Au2AlAsSe4 in I-4
functional: HSE06 hybrid DFT
theoretical bandgap energy: 1.4 eV

Li2Lu2Pd2PbSi in R3m
functional: SCAN0
theoretical bandgap energy: 1.2 eV

FePtSe4 in P2_1/c, in the FeNiSe4 lattice
functional: HSE06 hybrid DFT
theoretical bandgap energy: 0.0 eV

InGa2S3 in C2/m
functional: r2SCAN+D3(BJ)
theoretical bandgap energy: 1.7 eV

Li4Sr4As3P in Pm
functional: HSE06 hybrid DFT
theoretical bandgap energy: 1.8 eV

V3Mo2 in R-3m, -1.5% [11-20] uniaxial strain
functional: DFT (PBEsol)
theoretical bandgap energy: 0.0 eV

NaInO2 in R-3m, -1.6% [1-100] uniaxial strain
functional: r2SCAN0
theoretical bandgap energy: 4.7 eV
expt.: unstrained NaInO2 (rhombohedral delafossite, R-3m): band gap = 3.9 eV (powder, diffuse reflectance spectroscopy)

Cd4Sb2Se in I4/mmm
functional: HSE06 hybrid DFT
theoretical bandgap energy: 0.0 eV

GeSi3O8 in P2/m
functional: GW (G₀W₀@PBE)
theoretical bandgap energy: 6.6 eV

La2Sc4Sb2S in Cm
functional: HSE06 hybrid DFT
theoretical bandgap energy: 0.0 eV

BaLaPd2P2 in P-3m1
functional: r2SCAN meta-GGA
theoretical bandgap energy: 0.0 eV

Pd6Cu2B in Fm-3m, +3% biaxial strain parallel to (001), zero out-of-plane strain
functional: r2SCAN meta-GGA
theoretical bandgap energy: 0.0 eV